Calculated properties

Experiment gives Ba0.5Sr0.5TiO3 (alloy, Pm-3m) a band gap of 3.46 eV (film, optical absorption edge). According to DFT (PBEsol), a neutral vacancy on the titanium sublattice (V_Ti) (site 1 of 2) in ordered Ba0.5Sr0.5TiO3 [R3m] (40-atom simulation cell) (remark: doubtful: the moment doesn't fit the electron count, so bands are partly filled on this k-mesh) has a computed widest band gap in the vicinity of the Fermi level of 1.752 eV and a computed energy of the lowest unoccupied state relative to the highest occupied state of 0.000 eV.

According to HSEsol, NaLiNb2O6 [R3] has a computed widest band gap in the vicinity of the Fermi level of 4.692 eV and a computed energy of the lowest unoccupied state relative to the highest occupied state of 4.692 eV.